DFT results

formula  space group  system  experiment  method  remark  result
GaSr$_5$  P4/mmm  -  -  MACE-MPA-0 (machine-learned potential)  -  volume per atom 45.2 Å^3/atom
Al$_3$Ga$_2$TlAs$_6$  P3m1  -  -  r2SCAN meta-GGA  -  density ρ 5.044 g/cm3; ⟨d$_{NN}$⟩ 2.477 Å; cell length a 4.061 Å; lattice parameter c 20.16 Å; average nearest-neighbor distance at the 4-coordinate Tl site 2.626 Å
TiZr$_3$P$_2$S$_4$  Pm  -  -  vdW-DF2  -  E$_{form}$ -1.48 eV per atom
GaAgMgSe$_3$  Cm  -  -  PET-MAD-S 1.6 (machine-learned potential)  -  softest optical mode frequency at q = 0 (negative if unstable) 39.60 1/cm; κ$_l$,avg (300 K) 2.214 W/m-K; orientation-averaged phonon thermal conductivity at 300 K for isotopically pure material 2.237 W/m-K
CdNaSb  P6$_3$/mmc  -  -  SCAN  doubtful: it includes the strain energy of another functional's geometry  E$_{form}$ -0.33 eV per atom
AlGa$_4$N$_4$As  I$\bar{4}$m2  -  -  SevenNet-0 (machine-learned potential)  doubtful: it relaxed to a cell whose proportions differ from the given one's by over 8%; without LO-TO splitting  highest optical phonon frequency at Γ 627 1/cm
Hf3Zr3AuSn  R3  -  -  r²SCAN+SOC  doubtful: it includes the strain energy of another functional's geometry  Zr$_6$AuSn–Hf$_6$AuSn mixing energy (Pm$\bar{3}$ endmembers as reference) 4.003 meV per atom
BeCd2Te3  P3m1  +1.2% biaxial strain in the (0001) plane  -  HSE06 hybrid DFT  -  calculated bandgap 1.92 eV
γ-gallium selenide  -  -  highest zone-centre phonon = 307.4 cm⁻¹ (γ, single crystal, 298 K, A1 mode, Raman scattering)  HSE06+D3  without LO-TO splitting  highest optical phonon frequency at Γ 312 1/cm
ZrTiB4  Immm  -  -  r2SCAN meta-GGA  -  volume per atom 9.5 Å^3/atom
Rh$_3$ScB$_2$  P6/mmm  -  -  DFT (PBEsol)  -  K$_0$ 240 GPa
GaAl3N4  P3m1  -0.75% uniaxial strain along [0001]  Al0.75Ga0.25N (alloy, wurtzite, P63mc): band gap = 5.25 eV (film, 300 K, deep-UV photoluminescence)  HSE06 hybrid DFT  -  calculated bandgap 4.80 eV
InCaSrNaBr$_6$  R3  -  -  HSE03+SOC  -  K$_0$ 19 GPa
Ga2GeTe  I-42d  at 4 GPa  -  r2SCAN meta-GGA  -  calculated bandgap 1.05 eV
BaSrAg2S2Se  Cm  at 3 GPa  -  DFT (PBEsol)  doubtful  direction-averaged optical dielectric constant 7.772; directionally averaged long-wavelength refractive index 2.788
PdB  I4/mmm  -  -  HSE06 hybrid DFT  -  softest optical mode frequency at q = 0 (negative if unstable) 92.82 1/cm
Heusler AlCu$_2$Ti  -  +1.5% uniaxial strain along [110]  -  HSE06 hybrid DFT  -  calculated bandgap 0.00 eV
GaInMg$_2$  P4/mmm  -  -  HSE06 hybrid DFT  -  E$_{form}$ -0.12 eV per atom
SnBe$_2$SiP$_4$  I$\bar{4}$  +2% biaxial strain in the (001) plane  -  vdW-DF3-opt1  -  E(ε) − E(0) 6.629 meV per atom; mean in-plane stress σ$_∥$ (positive = tensile) 2.900 GPa
SnAlGa$_4$Ni$_6$  I4/mmm  -  -  MACE-MPA-0 (machine-learned potential)  -  softest optical mode frequency at q = 0 (negative if unstable) 63.22 1/cm
ZnY$_2$Sb$_4$  P$\bar{4}$m2  -  -  DFT (PBEsol)  -  K$_0$ 67 GPa
Cu$_3$Si$_2$  R$\bar{3}$m  -  -  r2SCAN meta-GGA  -  cell length a 2.681 Å; lattice parameter c 29.39 Å; density ρ 6.719 g/cm3; ⟨d$_{NN}$⟩ 2.467 Å
Mg$_5$S$_2$Te$_3$  I$\bar{4}$m2  -  -  r2SCAN meta-GGA  -  electron effective mass 0.24 m_e
Ba$_2$CN$_2$Br$_2$  C2/m  -0.5% biaxial strain in the (001) plane  -  r2SCAN meta-GGA  -  cell length a 10.32 Å; cell parameter along the b axis 4.658 Å; lattice parameter c 7.847 Å; density ρ 4.204 g/cm3; ⟨d$_{NN}$⟩ 2.262 Å; shortest center-to-vertex distance in the Br coordination polyhedron 3.262 Å
In$_3$ScO$_6$  P$\bar{6}$m2  -  -  DFT (PBEsol)  -  m$_h$* (harmonic average over directions) 1.542 m_e; G$_{VRH}$ 54.79 GPa; Young's modulus E in the Hill approximation 147.6 GPa; C11 252.8 GPa; C12 171.0 GPa
CuWTi$_2$  Fm$\bar{3}$m  -  -  EAM (force field)  -  volume per atom 16.0 Å^3/atom
Hg$_7$ZnSSe$_7$  P3m1  -  -  PET-MAD-S 1.6+D3(BJ) (machine-learned potential)  -  K$_0$ 51 GPa
CoFeMoSi  F$\bar{4}$3m  -  -  DFT (PBEsol)  -  E$_{form}$ -0.22 eV per atom
CdPbTe$_2$  P3m1  -  -  mTASK  -  m$_h$* (harmonic average over directions) 0.644 m_e
Al$_2$ZrSi$_2$  P$\bar{3}$m1  -  -  HSE06 hybrid DFT  doubtful: it includes the strain energy of another functional's geometry  E$_{form}$ -0.25 eV per atom
SnAuCu  I4mm  -  -  optB88-vdW  -  calculated bandgap 0.00 eV
L12 TiNi3  Pm-3m  -  -  optB88-vdW  -  C44 106.3 GPa; ν$_{VRH}$ 0.300; longitudinal sound velocity v$_l$ (polycrystalline) 6.276 km/s; S-wave velocity of the polycrystalline material 3.354 km/s; θ$_D$^el 491.8 K